DFT results

With GGA-PBEsol, we obtain for HfZrNb₂Si₄ (Pmmm, #47) (at 6 GPa) a theoretical band gap of 0.0 eV.
With GGA-PBE, we obtain for Na₂SeO (P31m, #157) (using the Na₂SO cell parameters) a theoretical band gap of 0.5 eV.
With r²SCAN, we obtain for Ba₃SrMo₄O₁₆ (P1, #1) a theoretical band gap of 4.4 eV.
Calculations on Bi₂O₃ (P4̄b2, #117) with HSE yield a theoretical band gap of 1.4 eV. When Bi2O3 (phase not stated) is measured, the band gap is 2.8 eV (n-type electrode).
With r²SCAN, we obtain for a sheet of WSeTe a theoretical band gap of 1.6 eV.
Calculations on ordered Hf₀.₇₅Zr₀.₂₅O₂ (P4̄m2, #115) ((100) in-plane biaxial strain of +0.75%) with PBE0@PBE yield a theoretical band gap of 7.1 eV.
With HSE, we obtain for B1 NdS (uniaxial [001] strain of +2.4%) a theoretical band gap of 0.0 eV. Experiment gives unstrained NdS (NaCl type, Fm-3m) a band gap of 0 eV (a metal, no gap).
With PBE+D3(BJ), we obtain for Se (P3121) a theoretical band gap of 0.4 eV. Experiment gives it a band gap of 1.8 eV (hexagonal selenium, quoted experimental value).